GGA-PBEsol predicts that Ti2Sn (P63/mmc) (at 10 GPa) has a mean atomic volume of 16.5 Å³/atom. When Ti2Sn (P63/mmc) at ambient pressure is measured, the volume is 17.81 Å³/atom (diffraction).